DFT results

WC predicts that a (111) film of Pt (about 9 Å thick, with Ir for the outermost Pt) has a vacuum work function of 5.79 eV. MACE-MPA-0 (machine-learned potential) gives BaSrTiHfO6 (I-4, no. 82) (remark: doubtful: the cell and its end members may not have kept one structure) a ΔH_mix relative to Sr2TiHfO6 (I4/m) and Ba2TiHfO6 (I4/m) of 9.337 meV per atom. hybrid DFT (HSE06) predicts that the (11-20) surface of CdSiCS (P3m1) (10.0 Å film) has a computed minimum direct band gap of 1.984 eV. SCAN gives Cs2MgTiBr6 (P-3m1, no. 164) a magnetic moment per atom of 0.20 Bohr magnetons per atom. MACE-MPA-0+D3(BJ) (machine-learned potential) gives Al substituting for Si (site 3 of 5) in SnSi5C6 (Cm) (1 in 10) a substitution energy E_sub of 0.50 eV. PBE0@PBE predicts that the (100) surface of orthorhombic MgSiN2 (Pna21) (10.6 Å film) has a computed minimum direct band gap of 4.346 eV. Experimentally, MgSiN2 (Pna21) has a smallest direct gap of 6.35 eV (film, optical transmittance). DFT (PBEsol) predicts that the (0001) face of SnO2 (stannic oxide) (P3221, no. 154) (d_slab = 8.5 Å) has a conduction band minimum below the vacuum level of 5.80 eV. Measurements on SnO2 (P42/mnm) find an electron affinity of 4.8 eV. DFT (PBE) predicts that CoNi2Si6 (100) (I4/mmm, no. 139) (d_slab = 3.8 Å) has a DOS within ~0.2 eV of E_F of 0.424 states/eV per atom. DFT (PBEsol) gives W2Mo2Ge3Si5 (Pm, no. 6) a unit-cell parameter a of 4.592 Å, a lattice parameter b of 4.584 Å and a c-axis length of 7.944 Å. DFT (PBEsol) predicts that copper incorporated on the cobalt sublattice in half-Heusler MnCoSb (substitution level 1/8) (remark: doubtful: the average over energy may be far from the value at the Fermi level itself, and can even change the other way) has a spin polarization around the Fermi energy of 68.70 %. DFT (PBEsol) gives Sr substituting for Ca in CaScPt4 (F-43m) (1 in 4) a DOS within ~0.4 eV of E_F of 0.675 states/eV per atom. HSE06@PBE predicts that a film, in (010) orientation, of Si2N2O (disilicon dinitride oxide) (thickness ~8 Å, P replacing the outermost N atoms) has a computed minimum direct band gap of 2.416 eV.